Benchmark for LiBaCoF6 (P21/c)

Volume: calculated: r²SCAN+U 13.11 Å³/atom | measured: 13.24 Å³/atom (diffraction)